Calculated properties

Formula & Symmetry & System & Theory & Result & measured \\
\hline
SrCaZnP2 & Cmc21 & - & DFT-r2SCAN & calculated lowest direct bandgap 1.458 eV & - \\
AuCl3 & P21/c & uniaxial strain ∥ [100]: -1% & HSE06+D3 & calculated lowest direct bandgap 2.697 eV; energy relative to the unstrained structure 0.223 meV atom⁻¹; longitudinal stress in uniaxial tension (+) or compression (−) -0.118 GPa & - \\
CsAgS3 & C2/c & (001)-plane biaxial strain: +1% & GW (G0W0 from PBEsol) & calculated lowest direct bandgap 3.033 eV & - \\
Ba2FeCuO4 & C2/m & at p = 4.5 GPa & DFT-PBEsol & calculated lowest direct bandgap 0.485 eV & - \\
Pb4Zn2S3Se3 & C2/m & - & HSEsol & calculated lowest direct bandgap 0.767 eV & - \\
1T-HfSe2 & P-3m1 & - & DFT-HSE06 & calculated lowest direct bandgap 2.244 eV & smallest direct gap 2.02 eV (1T, reflectivity) \\
C3H6NSb & C2/c & at 1 GPa & DD-RSH-CAM & calculated lowest direct bandgap 5.511 eV & - \\
ScYAl2O6 & P-3m1 & - & DFT-HSE06 & calculated lowest direct bandgap 5.996 eV & - \\
C12H16CdN2S8 & C2/m & - & HSE06+D3(BJ) & calculated lowest direct bandgap 2.411 eV & - \\
Al5Sb3Te3 & Pmm2 & (001)-plane biaxial strain: +1% & DFT-HSE06 & calculated lowest direct bandgap 1.561 eV; energy relative to the unstrained structure 1.332 meV atom⁻¹; average in-plane stress (tensile positive) 0.711 GPa & - \\
H4Hg2N2BrCl & Pmm2 & (001)-plane biaxial strain: +1.2% & DD-r2SCANH & calculated lowest direct bandgap 4.569 eV & - \\
Ga2Al4P5As & P3m1 & -4.5% biaxial strain in the (0001) plane, other dimensions held & PBEsol+SOC & calculated lowest direct bandgap 1.903 eV & - \\
GaAl4BP6 & Cm & uniaxial strain ∥ [010]: +1% & evGW0@r2SCAN & calculated lowest direct bandgap 2.088 eV & - \\
C6H8Al2O4 & P-1 & uniaxial strain ∥ [001]: +1% & HSE06+D3(BJ) & calculated lowest direct bandgap 4.385 eV & - \\
CO2 & P42/mnm & - & SCAN+rVV10 & calculated lowest direct bandgap 7.681 eV & - \\
Mg2BeCd3Se6 & P3m1 & - & DD-r2SCANH & calculated lowest direct bandgap 2.404 eV & - \\